How well do first-principles methods describe CsReO2Cl4 (P21/c)?

Volume: calculated: r²SCAN 26.43 Å³/atom | experiment: 24.96 Å³/atom (110 K, diffraction)